CuNa2O2Rb (space group #139) by SevenNet-l3i5 (machine-learned potential) -> volume 18 Å³/atom
Rh7Ga (space group Fm-3m), +1.6% uniaxial strain along [001] by HSE -> volume 14 Å³/atom
LaLuN2 (space group #166) by SevenNet-l3i5 (machine-learned potential) -> volume 16 Å³/atom
S2Sn (space group #166) by PET-MAD-S 1.6+D3(BJ) (machine-learned potential) -> volume 23 Å³/atom
LiInTe2 (space group P-3m1), at 2 GPa by HSE -> volume 26 Å³/atom
MgOSc2Zr (space group #123) by HSE -> volume 18 Å³/atom
Au2ZnGeS3Te (space group Cm) by HSE -> volume 24 Å³/atom
Ag4S3O3 (space group P1) by GGA-PBEsol -> volume 16 Å³/atom
ZrNbSi2As2 (space group P4mm) by rev-vdW-DF2 -> volume 17 Å³/atom
AlAs2In2Sb (space group #8) by r2SCAN+D3(BJ)+SOC -> volume 28 Å³/atom
Al4AsPSb2 (space group #38) by GGA-PBEsol -> volume 25 Å³/atom
CaSnTe2 (space group #1) by GGA-PBEsol -> volume 31 Å³/atom
BGaP2 (space group #8) by PET-MAD-S 1.6 (machine-learned potential) -> volume 15 Å³/atom
SnTa (space group #139) by SevenNet-l3i5 (machine-learned potential) (remark: doubtful: it relaxed to a cell whose proportions differ from the given one's by over 8%) -> volume 23 Å³/atom
Cl3Cu (space group #12) by rVV10 (remark: not the ground state) -> volume 22 Å³/atom
B2Mo (space group #59) by PET-OMAD-S (machine-learned potential) -> volume 9 Å³/atom; vs observed: B2Mo (P6/mmm): volume = 8.27 Å³/atom (diffraction)